DFT results

1. ordered Mg0.5Zn0.5O [Pmn21]: SevenNet-0+D3(BJ) (machine-learned potential) enthalpy of formation -2.11 eV per atom
2. ordered GaP0.5As0.5 [P3m1], in the In2PAs lattice: GFN1-xTB (tight binding) lowest zone-centre optic mode frequency (negative when imaginary) 66.04 cm⁻¹
3. PbSnO2 [P21/m]: SevenNet-l3i5 (machine-learned potential) (remark: doubtful: it includes the strain energy of another functional's geometry) ΔE vs. Pmma order 1.067 meV atom⁻¹
4. tetragonal rutile SnO2, uniaxially strained by +3% along [001]: PBEsol (remark: doubtful) directional harmonic mean hole mass ⟨1/mh*⟩⁻¹ 1.388 mₑ
5. TiTaNbN3 [C2]: rSCAN mean density of states in a window of roughly ±0.4 eV centred on EF 0.400 states/eV per atom
6. VMn3O8 [C2/m]: PBE (remark: doubtful) enthalpy of formation -1.89 eV per atom
7. NiO [P42/mmc], uniaxially strained by +2% along [100]: LDA lowest zone-centre optic mode frequency (negative when imaginary) 222.3 cm⁻¹
8. arsenolite (As2O3) [Fd-3m]: r2SCAN+D3(BJ) mass density 4.048 g/cc; vs experiment: density = 3.865 g/cm³ (arsenolite, X-ray density)
9. Mn2P [P-62m], spins ferromagnetic: PBE average volume per atom 11.6 A^3/atom; vs experiment: Mn2P (P-62m): volume = 12.26 Å³/atom (diffraction)
10. wurtzite GaSb [P63mc], +1% biaxial strain in the (0001) plane, other dimensions held: PET-OMAD-S+D3(BJ) (machine-learned potential) lowest zone-centre optic mode frequency (negative when imaginary) 37.98 cm⁻¹
11. SnGe7 [Cm], +4.5% shear strain between [010] and [100]: TPSS mean density of states in a window of roughly ±0.2 eV centred on EF 0.042 states/eV per atom, elastic strain energy 5.221 meV atom⁻¹, shear stress 1.465 GPa
12. Sc2AlBi3 [P-6m2]: PW91 calculated energy gap 0.00 eV
13. ZrMo3Fe3Ge6 [Cmm2]: PBE (remark: not the ground state) longest Ge–neighbour distance in the first coordination sphere 2.892 Å
14. Fe7Pd [Cmmm], uniaxially strained by +2% along [100]: PBE magnetic moment per atom 2.17 Bohr magnetons per atom
15. KTi2CP [P4mm]: r2SCAN calculated energy gap 0.00 eV
16. SnSi2C3 [P3m1]: PET-OMat-S (machine-learned potential) average volume per atom 12.4 A^3/atom
17. TaAl [P-6m2]: PET-OMAD-S (machine-learned potential) energy difference ΔE with respect to the C2/m phase -40.18 meV atom⁻¹
18. wurtzite SiGe [P63mc]: HSE06 calculated energy gap 1.02 eV; vs experiment: Si0.5Ge0.5 (alloy, amorphous): optical gap = 1.43 eV (film, hydrogenated a-Si,Ge:H, about 50 at.% Ge, magnetron sputtered, Tauc plot)
19. Mg3FeF8 [Cmmm], +5.4% shear deformation between [010] and [100]: PBEsol magnetic moment per atom 0.33 Bohr magnetons per atom
20. WC-type CrC: PBEsol lowest zone-centre optic mode frequency (negative when imaginary) 578.5 cm⁻¹
21. ordered AgCl0.5I0.5 [P3m1]: GFN1-xTB (tight binding) c13 31.28 GPa, c33 53.32 GPa, c44 4.89 GPa
22. wurtzite ZnS, initial structure: wurtzite: vdW-DF-cx average volume per atom 19.5 A^3/atom; vs experiment: volume = 19.81 Å³/atom (diffraction)
23. 2H-AlN: PBE0 calculated minimum direct band gap 6.274 eV; vs experiment: band gap = 6.2 eV (wurtzite, 300 K, direct)
24. ZrN [P63/mmc], (0001)-plane biaxial strain: +3%, cell clamped out of plane: r2SCAN lowest zone-centre optic mode frequency (negative when imaginary) 153.0 cm⁻¹